Calculated properties

formula  space group  system  lab value  functional  remark  result
ordered GaP0.625As0.375  P3m1, trigonal  Ge incorporated on the Ga sublattice (site 2 of 8), 1 in 24  -  PBEsol  -  substitution energy 1.42 eV
ZnKP  P6_3/mmc, hexagonal  (11-20)-oriented surface, 10.1 Å film  -  HISS  -  calculated smallest direct gap 2.231 eV
Ti3InS6  P-3m1  -  -  MS-PBEl  -  density of states within about 0.4 eV of the Fermi level 0.356 states/eV per atom
HgCd3S2Se2  R3m, rhombohedral  (11-20)-oriented surface, 8.4 Å film  -  HSE06  -  calculated band gap 2.10 eV
Bi2PtSe  R-3m, rhombohedral  (11-20)-oriented surface, 5.9 Å film  -  r²SCAN  -  work function 4.52 eV
Zr3GeO8  P-43m, cubic  -  -  PBEsol  doubtful: the cell and its end members may not have kept one structure  energy of mixing from GeO2 and ZrO2 in the Pbcn structure -61.17 meV/atom
TaNaBr6  C2/m, monoclinic  -  -  rVV10  without LO-TO splitting  top optical phonon 217 cm-1
Al25Te2P27  Imm2  middle pair  -  PBEsol  doubtful  interaction energy of the pair (negative for attraction) -0.097 eV
ordered Cd0.6Hg0.4Se  Cm, monoclinic  Mg incorporated on the Cd sublattice (site 2 of 2), 1 in 9  -  r²SCAN  -  lattice constant a 7.513 Å; lattice constant b 21.73 Å; lattice constant c 4.348 Å; mean distance from the doped site to its 4 nearest neighbours 2.583 Å; change in volume per atom -0.610 %
Be2SeTe  I-42d  (110) surface, 9.5 Å film  -  WC  -  electron affinity 2.02 eV
AuRh2Y2  P4/mbm, tetragonal  (100)-oriented surface, 10.7 Å film  -  HSE06  -  density of states within about 0.2 eV of the Fermi level 0.333 states/eV per atom
GaCrV2O6  R3, rhombohedral  neutral interstitial vanadium, 40-atom cell  -  AK13  -  net spin moment of the cell 9.002 μB; largest spin moment on one atom 2.778 μB
CdGa2Se2Te2  P1  neutral Ga vacancy (site 2 of 2), 35-atom cell, from the pure elements  -  SevenNet-0 (machine-learned potential)  -  defect formation energy 2.19 eV
Sn2Sb2Te5  Cm, monoclinic  neutral vacant Sb site (site 2 of 2), 36-atom cell, from the pure elements  -  r²SCAN  doubtful: it includes the strain energy of another functional's geometry  defect formation energy 0.66 eV
Al3InP3Sb  R3m, rhombohedral  -  -  PET-OMAD-S (machine-learned potential)  -  shear modulus (Hill average) 31.59 GPa; Young's modulus (Hill average) 82.08 GPa; elastic constant C11 113.8 GPa; elastic constant C12 47.53 GPa; elastic constant C13 39.93 GPa; elastic constant C33 130.4 GPa
Rh6MnCr5  Cmmm, orthorhombic  Fe incorporated on the Cr sublattice (site 3 of 3), 1 in 15  -  MACE-MPA-0 (machine-learned potential)  not the ground state  substitution energy -0.05 eV
NiIrY2  P2_1/m, monoclinic  (100)-oriented surface, 5.2 Å film  -  PBEsol  -  mean distance to the nearest neighbour 2.669 Å; distance between the film's outermost nuclei 2.912 Å; shortest distance between two atoms 2.468 Å
bixbyite In2O3  Ia-3  Be substituting for In (site 2 of 2), 1 in 16  -  vdW-DF2  doubtful: it includes the strain energy of another functional's geometry  substitution energy 0.31 eV
BiOsSe  P2_1/c, monoclinic  (010)-oriented surface, 12.8 Å film  -  HSE06  -  calculated smallest direct gap 0.838 eV
Al4Au4Y3Sr  Pm, monoclinic  -  -  r²SCAN  -  energy of formation -0.82 eV/atom
Rh5V3  Amm2, orthorhombic  neutral vanadium-on-Rh antisite (site 3 of 3), 32-atom cell  -  r²SCAN  doubtful: a missing or small moment may come from starting with too little spin, or none  density of states within about 0.4 eV of the Fermi level 1.014 states/eV per atom
L10 IrV  -  -  a = 2.77, c = 3.651 Å (diffraction)  r²SCAN  -  lattice constant a 2.740 Å; lattice constant c 3.636 Å; density 14.79 g/cm³; mean distance to the nearest neighbour 2.657 Å; shortest distance between two atoms 2.657 Å
Ga2Mo2Ti  P4/mbm, tetragonal  (100)-oriented surface, 13.3 Å film  -  r²SCAN+SOC  -  work function 4.28 eV
LiYS2  I41/amd  (100) surface, 10.8 Å film  -  HISS  -  calculated smallest direct gap 3.548 eV